MnN (space group F-43m, cubic) by r2SCAN -> K_0 157 GPa [measured: MnN (I4/mmm): bulk modulus 173 GPa (powder, X-ray diffraction in a diamond anvil cell)]
monoclinic Ga2Se3 by r2SCAN+rVV10 -> K_0 38 GPa [measured: bulk modulus 51 GPa (powder, high-pressure X-ray diffraction)]
Zn2OSe (space group I-42d, tetragonal) by r2SCAN -> K_0 98 GPa
orthorhombic ZnSiN2 (space group Pna21, orthorhombic) by r2SCAN -> K_0 212 GPa
BiScO3 (space group R3c, rhombohedral) by r2SCAN -> K_0 84 GPa
Ge3Se4 (space group C2/m, monoclinic) by r2SCAN+rVV10 -> K_0 56 GPa
Sr2Mn2O5 (space group Pbam, orthorhombic) by r2SCAN -> K_0 123 GPa
Pb3SiTe4 (space group Pm-3m, cubic) by r2SCAN+rVV10 -> K_0 46 GPa
LaNi2GeH (space group Cmcm, orthorhombic) by r2SCAN -> K_0 121 GPa
Ni6SnTe2 (space group I4mm, tetragonal) by r2SCAN -> K_0 120 GPa
Cs2PaF7 (space group C2/c, monoclinic) by r2SCAN -> K_0 35 GPa
K2Ge(OH)6 (space group R-3, rhombohedral) by r2SCAN+rVV10 -> K_0 43 GPa
HfSnF6 (space group Fm-3m, cubic) by r2SCAN -> K_0 55 GPa
zinc blende BP (space group F-43m, cubic) by r2SCAN+rVV10 -> K_0 171 GPa [measured: bulk modulus 179 GPa (cubic zinc-blende, single crystal, 300 K, single-crystal synchrotron XRD in diamond anvil cell)]
Co2P2O7 (space group P21/c) by r2SCAN+U -> K_0 120 GPa
MgSc6Si2Se14 (space group P3, trigonal) by r2SCAN -> K_0 59 GPa
Gd3InO6 (space group Ia-3, cubic) by r2SCAN -> K_0 144 GPa
Li2AuBi (space group F-43m) by r2SCAN+rVV10 -> K_0 56 GPa
CuV2O6 (space group P-1, triclinic) by r2SCAN+U -> K_0 43 GPa
Ba2FeO4 (space group P21/c, monoclinic) by r2SCAN -> K_0 66 GPa
Co5Pt7 (space group Cm, monoclinic) by r2SCAN -> K_0 221 GPa
Ra3Si4P6 (space group P21/m) by r2SCAN -> K_0 53 GPa
InGaSeS2 (space group Cmc21) by r2SCAN+rVV10 -> K_0 38 GPa
Ca7Hf(BO3)6 (space group R-3) by r2SCAN -> K_0 105 GPa
Sc2Fe3Al (space group P63/mmc, hexagonal) by r2SCAN -> K_0 103 GPa
TiGe (space group Pnma, orthorhombic) by PBEsol -> K_0 139 GPa
PrFe2B2 (space group I4/mmm) by r2SCAN+rVV10 -> K_0 140 GPa
Pr5Fe2B6 (space group R-3m) by r2SCAN -> K_0 64 GPa
Fe5Co3 (space group Pn-3m) by r2SCAN -> K_0 198 GPa
Heusler ScAu2Al by LDA -> K_0 142 GPa
LiLaBi2 (space group P4/nmm, tetragonal) by r2SCAN -> K_0 44 GPa
Sr2Zn3Si (space group Fmmm) by r2SCAN -> K_0 45 GPa